Formula, Space group, Case, Method, Cell volume per atom [Å^3/atom], lab value
SrFeSn3, I4mm, -, PET-OMat-S (machine-learned potential), 25.7, -
YAl6BN8, P3m1, -, PBEsol, 10.7, -
MgHg4S5, P3m1, -, r2SCAN, 25.5, -
TiGa7, Fm-3m, -, HSE06, 16.8, -
Al2GeSe, I-42d, at 4 GPa, SCAN0, 22.1, -
SiGe10C3, Imm2, -, PBEsol, 17.8, -
Sr2FeTaO6, Fm-3m, -, MS0, 12.7, Sr2FeTaO6 (P21/c): volume 12.57 Å³/atom (diffraction)
AlNbC2, P4/mmm, -, r2SCAN, 10.5, -
TaNbVWTe8, Cm, +4.5% biaxial strain in the (100) plane, r2SCAN+rVV10, 27.7, -
Fe6PtPd, Fm-3m, +1.5% uniaxial strain along [001], MS2, 12.8, -
BaSrCo4P8, P4/mmm, +3% biaxial strain in the (001) plane, optB86b-vdW, 17.6, -
Sn4Ge4SeSTe6, P-1, +1.2% biaxial strain in the (001) plane, PET-MAD-S 1.6 (machine-learned potential), 28.7, -